First-principles data

Al9Ga3ZnSc2Si (space group Pmmm, orthorhombic) by DFT-r2SCAN → formation energy -0.2 eV/atom
Zr4ScN4 (space group I4/m, tetragonal), (110) surface plane by DFT-r2SCAN → vacuum work function 2.6 eV
rutile germanium(IV) oxide (space group P4_2/mnm, tetragonal), temperature: 300, grain: 20 by Boltzmann equation in r²SCAN → average lattice thermal conductivity at room temperature from the Boltzmann transport equation with r2SCAN 46.75 W/mK, lowest principal lattice thermal conductivity at room temperature from the phonon Boltzmann equation with r2SCAN force constants 39.02 W/mK, anisotropy factor κ_lat(max)/κ_lat(min) at room temperature from the BTE with the r2SCAN meta-GGA 1.59, ⟨Γ/ω⟩ (phonon BTE, r2SCAN, 300 K) 0.86 %, off-diagonal fraction κOD/κL at room temperature (BTE, r2SCAN) 0.57 %, r2SCAN orientationally averaged lattice thermal conductivity κ_lat for 20 nm grains at room temperature 14.4 W/mK; vs experiment: GeO2 (P42/mnm): thermal conductivity 52.9 W/(m K) (film, 1100 nm, along c, 300 K, time-domain thermoreflectance)
In5As3P2 (space group C2) by HSE06, with r²SCAN's spin-orbit correction → calculated photodiode band gap 0.74 eV
SnTa2MoSe3S3 (space group P3m1) by DFT-r2SCAN → density 7.11 g/cm3, ΔE vs. competing phases 15 meV/atom, cohesive energy (E_coh) 5.04 eV/atom, total DOS at the Fermi energy 0.33 per eV per atom
NiSi3P4 (space group Cm) by DFT-r2SCAN → density 3.16 g/cm3, ΔE vs. competing phases 161 meV/atom, cohesive energy (E_coh) 4.16 eV/atom
zinc-blende beryllium polonide (space group F-43m, cubic) by r²SCAN+rVV10 → shear elastic modulus 35 GPa, Young's modulus (Y) 85 GPa
GaZn3Mo2 (space group P6_3/mmc, hexagonal), (11-20) surface plane by DFT-r2SCAN → specific surface energy 1.8 J/m²